Computed values

cubic cesium sodium iron chloride by AM05 (remark: in its own antiferromagnetic order) → net magnetic moment μ 0.0 μB/atom
Fe₄O₅ (space group Cmcm) by HSE06+D3 (remark: D3 may have made this false) → calculated band gap 0.0 eV
AgCd₂GaS₄ (space group Pmn2₁) by HSE06+D3 → calculated lowest direct bandgap 2.32 eV [expt.: band gap 2.28 eV (single crystal, 297 K, optical absorption edge)]
fcc iridium by r2SCANh → Debye temperature 461 K [expt.: Debye temperature 420 K (calorimetric, limit T to 0 K)]